Ag5Zn2 (I4/mmm)
functional: MACE-MPA-0 (machine-learned potential)
formation energy from the elements: 0.0 eV per atom

tungsten selenide (W5Se2) (I4/mmm, tetragonal)
functional: HSE06+D3(BJ)
formation energy from the elements: 0.1 eV per atom

sodium titanium sulfide (NaTiS2) (P-3m1, trigonal)
functional: RPA@r²SCAN
formation energy from the elements: -1.6 eV per atom

Ga2MgSe2S2 (C2, monoclinic)
functional: MACE-MPA-0+D3(BJ) (machine-learned potential)
formation energy from the elements: -0.9 eV per atom

intermetallic Ir2PtNi (Pmm2, orthorhombic)
functional: MS-PBEl
remark: doubtful: it includes the strain energy of another functional's geometry
formation energy from the elements: 0.0 eV per atom

lanthanum yttrium scandium sulfide (La2Y3ScS9) (P3m1, trigonal)
functional: hybrid DFT (HSE06)
formation energy from the elements: -2.2 eV per atom

intermetallic TaIr2Al5 (I4/mmm, tetragonal)
functional: BLYP
remark: doubtful: it includes the strain energy of another functional's geometry
formation energy from the elements: -0.6 eV per atom

beta′-Cu4Ti
functional: DFT (r2SCAN)
formation energy from the elements: -0.1 eV per atom
observed: Cu4Ti (Pnma): formation enthalpy -27.65 kJ/mol (calorimetry)

SnGe (P63mc)
functional: AM05
remark: doubtful: it includes the strain energy of another functional's geometry
formation energy from the elements: 0.0 eV per atom

zinc titanium chloride (ZnTiCl6) (Fm-3m, cubic)
functional: DFT (r2SCAN)
formation energy from the elements: -1.5 eV per atom

tantalum rhenium silicide (Ta3Re4Si) (Pmmm, orthorhombic)
functional: DFT (LDA)
remark: doubtful: it includes the strain energy of another functional's geometry
formation energy from the elements: -0.3 eV per atom

GeGaSbSe (P3m1)
functional: SCAN
remark: doubtful: it includes the strain energy of another functional's geometry
formation energy from the elements: -0.2 eV per atom

scandium bismuth titanium oxide (ScBi3Ti2O9) (C2/m, monoclinic)
functional: hybrid DFT (HSE06)
remark: doubtful: it includes the strain energy of another functional's geometry
formation energy from the elements: -2.1 eV per atom

CsCN (Pmmn, orthorhombic)
functional: DFT-PBEsol
formation energy from the elements: -0.2 eV per atom
observed: CsCN (Pm-3m): formation enthalpy -27 kcal/mol (298 K)

AlIn3N2As2 (Pm, monoclinic)
functional: hybrid DFT (HSE06)
remark: doubtful: it includes the strain energy of another functional's geometry
formation energy from the elements: -0.1 eV per atom

Co2Ta2SiGe (Pm, monoclinic)
functional: MS1
remark: doubtful: it includes the strain energy of another functional's geometry
formation energy from the elements: -0.1 eV per atom

Ga4Se3S (P3m1, trigonal)
functional: PET-OMat-S+D3(BJ) (machine-learned potential)
formation energy from the elements: -0.6 eV per atom

BiCu2SbS2Cl4 (Amm2, orthorhombic)
functional: PET-MAD-S 1.6 (machine-learned potential)
formation energy from the elements: -0.7 eV per atom

yttrium scandium zinc nitride (YSc2ZnN) (P4/mmm, tetragonal)
functional: mBEEF
formation energy from the elements: -1.0 eV per atom

Ca4P2ClI (R-3m, rhombohedral)
functional: vdW-DF3-opt2
remark: doubtful: it includes the strain energy of another functional's geometry
formation energy from the elements: -1.7 eV per atom

ScGa2YN4 (Pmm2)
functional: MS2
remark: doubtful: it includes the strain energy of another functional's geometry
formation energy from the elements: -0.9 eV per atom

intermetallic CaLaSn4 (F-43m, cubic)
functional: DFT (LDA)
formation energy from the elements: -0.4 eV per atom

EuGe2-type BaSi2
functional: PBEsol+D3(BJ)
formation energy from the elements: -0.5 eV per atom
observed: BaSi2 (Pnma): formation enthalpy -36.6 kcal/mol (298 K)

intermetallic Rh5Co (P4/mmm, tetragonal)
functional: MACE-MPA-0 (machine-learned potential)
formation energy from the elements: 0.0 eV per atom

PbHf4C2Se (P-6m2, hexagonal)
functional: DFT (r2SCAN)
formation energy from the elements: -1.0 eV per atom

U2RhCd8 (P4/mmm)
functional: MACE-MPA-0 (machine-learned potential)
formation energy from the elements: 0.2 eV per atom

intermetallic LuMn2Sn2 (I4/mmm, tetragonal)
functional: DFT (r2SCAN)
remark: not the ground state
formation energy from the elements: -0.2 eV per atom

Ag2MgGeSe4 (Ama2, orthorhombic)
functional: hybrid DFT (HSE06)
formation energy from the elements: -0.6 eV per atom

CaGd2NiO5 (Immm)
functional: DFT-PBEsol
formation energy from the elements: -2.7 eV per atom

intermetallic TaCd12 (Im-3, cubic)
functional: MACE-MPA-0 (machine-learned potential)
formation energy from the elements: 0.1 eV per atom

indium aluminum nitride (InAl4N5) (Imm2, orthorhombic)
functional: DFT (LDA)
formation energy from the elements: -1.3 eV per atom

tantalum tungsten nitride (Ta5W3N6) (C2/m, monoclinic)
functional: DFT (r2SCAN)
formation energy from the elements: -0.7 eV per atom